Simulation summary

Ba2OPbSr (space group P4/mmm), (001)-plane biaxial strain: +2.4%
functional: PET-MAD-S 1.6 (machine-learned potential)
remark: without LO-TO splitting
highest optical phonon frequency at Γ: 206 cm^-1

GaLi2 (space group P-62m)
functional: GGA-PBE
remark: doubtful: it includes the strain energy of another functional's geometry
enthalpy of formation: -0.23 eV/atom
experiment: GaLi2 (Cmcm): formation enthalpy -73.8 kJ/mol (by direct reaction calorimetry)

HgS6Zn5 (space group P3m1)
functional: MACE-MPA-0+D3(BJ) (machine-learned potential)
enthalpy of formation: -0.74 eV/atom

Co4NbW (space group F-43m)
functional: GGA-PBEsol
net magnetic moment μ: 0.18 μB/atom